Computed values

BaNd2PtO5 (space group P4/mbm) by r2SCAN => static dielectric constant κ 24.0
minyulite (KAl2(PO4)2(OH)·4H2O) by r²SCAN and r²SCAN+rVV10 => static dielectric constant κ 6.0
LiTbSe2 (space group R-3m) by r2SCAN => static dielectric constant κ 19.6
C7H7MgNO6 (space group C2/c) by r²SCAN and r²SCAN+rVV10 => static dielectric constant κ 4.5
BaNiTeO6 (space group P312) by r²SCAN+U => static dielectric constant κ 10.5
IrPTe (space group Pbca) by r2SCAN => static dielectric constant κ 21.6
Ag3VSeS3 (space group R3m) by r²SCAN and r²SCAN+rVV10 => static dielectric constant κ 6.2
ordered Cd0.5Zn0.5Te0.5Se0.5 (space group Cc) by r²SCAN and r²SCAN+rVV10 => static dielectric constant κ 10.3
SrLaAgSe2S (space group Cmcm) by r²SCAN and r²SCAN+rVV10 => static dielectric constant κ 15.1
K2SO3 (space group P-3m1) by r2SCAN => static dielectric constant κ 6.8
Ba2Zn2Sb2O (space group P63/mmc) by r²SCAN and r²SCAN+rVV10 => static dielectric constant κ 18.0
CsLaZnTe3 (space group Cmcm) by r²SCAN and r²SCAN+rVV10 => static dielectric constant κ 11.1
CuSn(PO4)2 (space group P21/m) by r²SCAN and HSE06 => static dielectric constant κ 6.8
Ca2Pd(PO4)2 (space group C2/m) by r2SCAN => static dielectric constant κ 13.6
Sr3WO6 (space group C2/m) by r2SCAN => static dielectric constant κ 28.4
Ba2SmInSe5 (space group Cmc21) by r²SCAN and r²SCAN+rVV10 => static dielectric constant κ 13.4
AgSc(CO3)2 (space group C2/c) by r2SCAN => static dielectric constant κ 10.5
bazirite (BaZrSi3O9) by r2SCAN => static dielectric constant κ 8.9; vs lab value: static permittivity 7.68 (polycrystal, microwave resonance)
TaIrGe (space group F-43m) by r2SCAN => static dielectric constant κ 24.0
Ca5Zr3F22 (space group P21212) by r2SCAN => static dielectric constant κ 11.1
RbK2TbV2O8 (space group P-3m1) by r2SCAN => static dielectric constant κ 10.4
BaZn2Si2O7 (space group Cmcm) by r2SCAN => static dielectric constant κ 8.9
CaMgGeO4 olivine by r2SCAN => static dielectric constant κ 7.5
La3AlCrS7 (space group P21) by r²SCAN and PBEsol+U => static dielectric constant κ 19.5